compound; space group; case; method; calculated smallest direct gap [eV]; expt.
B1 AlN; -; -; GW (G0W0 from PBE); 7.158; AlN (F-43m): smallest direct gap 5.93 eV (film, spectroscopic ellipsometry)
tetragonal CaMgNCl; I-4m2; -; HSE06@PBE; 2.588; -
trigonal Ga2InP2As; P3m1; under an applied pressure of 6 GPa; TASK; 1.442; -
TiSi2O6; C222; -0.75% biaxial strain in the (001) plane; DFT (PBE); 4.140; -
ZrS2; -; sheet, +1.5% uniaxial strain along a shortest lattice vector, other dimensions held; DFT (r2SCAN); 1.956; -
rhombohedral Li8HfO6; R-3; -; WC; 5.408; -
α-Zn3P2; P42/nmc; -1% biaxial strain in the (001) plane; rSCAN; 0.659; unstrained Zn3P2 (P42/nmc): band gap 1.5 eV (300 K, direct)
anti-Ruddlesden–Popper Ca4As2O; -; -; DFT (PBEsol); 1.333; -
trigonal CaCd2As2; P-3m1; -1.5% biaxial strain parallel to (0001); GW (G0W0 from PBE); 0.643; -
wurtzite AlP; P63mc; -; LAK; 3.275; AlP (F-43m): smallest direct gap 3.56 eV (300 K)
monoclinic Zn3S2Se; Cm; [100] axis strained uniaxially by -1.6%; HSE06@PBE; 2.866; -
tetragonal ordered PbS0.25Se0.75; P4/mmm; [001] axis strained uniaxially by -4.5%; hybrid DFT (HSE06); 0.304; -